When aluminum hydride (R-3c) (+1% uniaxial strain along [0001]) is calculated with LDA (remark: without LO-TO splitting), the ω_max(Γ) is 1871 cm-1.
We ran SevenNet-l3i5 (machine-learned potential) on NiO (P42/mmc) (+1% uniaxial strain along [100]) (remark: without LO-TO splitting) and found that its ω_max(Γ) is 449 cm-1. Experiment gives unstrained NiO (R-3m) a highest zone-centre phonon of 398.6 cm⁻¹ (295 K, infrared reflectivity).
When hexagonal graphite (carbon) (+1% biaxial strain in the (0001) plane) is calculated with rVV10 (remark: without LO-TO splitting), the ω_max(Γ) is 1466 cm-1. In the lab, unstrained C (hexagonal graphite, P63/mmc) shows a highest zone-centre phonon of 1588 cm⁻¹ (infrared spectroscopy).
When a two-dimensional crystal of niobium disulfide is calculated with LDA (remark: without LO-TO splitting), the ω_max(Γ) is 407 cm-1.
We ran MACE-MPA-0 (machine-learned potential) on TiPtSiP (P4/nmm) (remark: without LO-TO splitting) and found that its ω_max(Γ) is 285 cm-1.
When NbV (Cmmm) (+2.4% biaxial strain in the (010) plane) is calculated with PBE (remark: without LO-TO splitting), the ω_max(Γ) is 208 cm-1.
We ran PBE on MgGeN2 (P3m1) (remark: without LO-TO splitting) and found that its ω_max(Γ) is 791 cm-1.
When ordered Ge0.5Sn0.5O2 (P2_1/c) (+1.6% biaxial strain in the (001) plane) is calculated with rigid-ion Morse (force field) (remark: without LO-TO splitting), the ω_max(Γ) is 885 cm-1.